crystal, space group, system, expt., functional, remark, result
rhombohedral HfNbO4, "R-3m, No. 166", lattice parameters set to HfTiO4 values, -, RPBE+U, -, density of electronic states g(E) within roughly 0.2 eV on either side of the Fermi level 1.016 states/eV per atom
S2Zr, -, "two-dimensional crystal, uniaxial strain of -1.5% parallel to the shortest primitive vector", -, WC, -, ionization energy 6.2 eV
PbSnO2, -, "sheet, +1.6% biaxial strain in its plane", -, DFT (PBE), -, reciprocal of the direction-averaged inverse hole effective mass 3.714 m_e; mean in-plane stress (σxx + σyy)/2 (negative in compression) 0.914 N/m
orthorhombic CdCoF4, "Cmmm, No. 65", -, -, DFT (PBEsol), -, G_VRH 26.88 GPa; VRH Young's modulus 74.13 GPa; maximum atom-resolved spin moment 2.674 Bohr magnetons; isotropic Poisson ratio (VRH) 0.379; isotropic aggregate VP 5.176 km s⁻¹; vt (polycrystal) 2.285 km s⁻¹
trigonal CdSSeZn, "P3m1, No. 156", biaxially strained by +2% in the (0001) plane, -, DFT (PBE), -, lattice constant a 4.202 angstrom; c 6.666 angstrom; theoretical density 4.705 g/cm^3; avg. NN distance rNN 2.458 angstrom; shortest S–X distance (X in the first shell) 2.359 angstrom; maximum first-shell S–neighbour separation r_max 2.572 angstrom
YAl4BN6, P3m1, at 3 GPa, -, DFT-LDA, -, calculated electronic band gap 2.6 eV
Mo6GaAs, Pm-3, -, -, DFT (PBEsol), doubtful, density of electronic states g(E) within roughly 0.2 eV on either side of the Fermi level 0.470 states/eV per atom
monoclinic HgIn2Mg2Pb, "Pm, No. 6", "-3% biaxial strain in (010), no Poisson relaxation", -, DFT (PBEsol), -, avg. NN distance rNN 3.016 angstrom; shortest In–X distance (X in the first shell) 3.039 angstrom; maximum first-shell In–neighbour separation r_max 3.605 angstrom
monoclinic CNbTa, "P2/m, No. 10", -, -, PET-OMat-S (machine-learned potential), -, wavenumber of the lowest-lying optical phonon at the Brillouin zone centre (negative if imaginary) 124.6 cm^-1
orthorhombic C2NbTa, "Pmma, No. 51", -, -, SevenNet-l3i5 (machine-learned potential), -, incompressibility 309 GPa
tetragonal Br5Cs3Zn, "I4/mcm, No. 140", "-4.5% biaxial strain in (001), no Poisson relaxation", -, r2SCAN meta-GGA, doubtful, reciprocal of the direction-averaged inverse hole effective mass 1.786 m_e
tetragonal Al4AsP2Sb, "P-42m, No. 111", uniaxial [110] strain of -3.6%, -, B3PW91, -, calculated electronic band gap 1.4 eV
monoclinic CoGePt3Si3, "Pm, No. 6", under 16 GPa pressure, -, MACE-MPA-0 (machine-learned potential), -, atomic volume 14 Å^3/atom
L12 Pd3Sc, "Pm-3m, No. 221", -, volume 15.63 Å³/atom (diffraction), DFT (PBE), -, atomic volume 16 Å^3/atom
NiAs-type MgSe, "P63/mmc, No. 194", -, -, DFT (PBE), -, atomic volume 21 Å^3/atom
hexagonal Be2Mn, "P63/mmc, No. 194", biaxially strained by -0.8% in the (0001) plane, -, DFT (PBE), -, atomic volume 8 Å^3/atom
trigonal Cd4Pb2S5Te, "P3m1, No. 156", -, -, r2SCAN meta-GGA, doubtful: it includes the strain energy of another functional's geometry, E_f -0.6 eV atom⁻¹
trigonal Re2S7SeSn2, "P3m1, No. 156", -, -, DFT-LDA, doubtful: it includes the strain energy of another functional's geometry, E_f -0.3 eV atom⁻¹
monoclinic GaN2OP, "Cm, No. 8", biaxially strained by +3% in the (001) plane, -, DFT (PBEsol), -, calculated electronic band gap 2.7 eV
L12 PdFe3, Pm-3m, -, -, DFT (PBE), doubtful, average Fermi velocity 2.792 10⁵ m/s
tetragonal As2BaCuRu, "I-4m2, No. 119", uniaxial [001] strain of +3%, -, DFT (PBE), -, average transverse strain -1.007 %
rocksalt MgO, -, -, band gap 7.83 eV, AM05, -, calculated minimum direct band gap 4.393 eV
beta-quartz GeO2, -, -, GeO2 (P42/mnm): volume 9.26 Å³/atom (diffraction), SevenNet-l3i5+D3(BJ) (machine-learned potential), -, atomic volume 17 Å^3/atom
face-centered cubic Ta, -, -, -, r2SCAN meta-GGA, doubtful: the cell is unstable against strain in DFT, elastic stiffness constant C11 128.3 GPa; elastic stiffness constant C12 234.7 GPa; elastic stiffness constant C44 83.17 GPa
trigonal MoS2Se6W3, "P3m1, No. 156", uniaxial [1-100] strain of -2%, -, GFN1-xTB (tight binding), -, calculated minimum direct band gap 1.034 eV
orthorhombic MnO3Rb2, "Cmce, No. 64", -, -, PBE+U, -, atomic volume 20 Å^3/atom
trigonal Hf3Se2Te4, "P3m1, No. 156", -, -, PBE+D3(BJ), -, atomic volume 27 Å^3/atom
orthorhombic I5Zr, "Cmcm, No. 63", -, -, PET-OMAD-S (machine-learned potential), doubtful: it includes the strain energy of another functional's geometry, E_f -0.8 eV atom⁻¹
orthorhombic SeSn2Te, "Amm2, No. 38", biaxially strained by -3% in the (001) plane, -, PBE+rVV10L, -, energy difference ΔE with respect to the unstrained lattice 21.17 meV per atom; average in-plane stress (tensile positive) -3.967 GPa
θ-Al2O3, C2/m, "+4.5% uniaxial strain along [010], other dimensions held", unstrained Al2O3 (R-3c): band gap 8.8 eV, PBE0@PBE, -, calculated minimum direct band gap 6.713 eV
cubic MoO2, "Fm-3m, No. 225", lattice parameters set to RhO2 values, -, WC, -, maximum atom-resolved spin moment 1.503 Bohr magnetons
monoclinic ClN2PTa2, "Pc, No. 7", -, -, DFT (PBE), -, density of electronic states g(E) within roughly 0.4 eV on either side of the Fermi level 0.275 states/eV per atom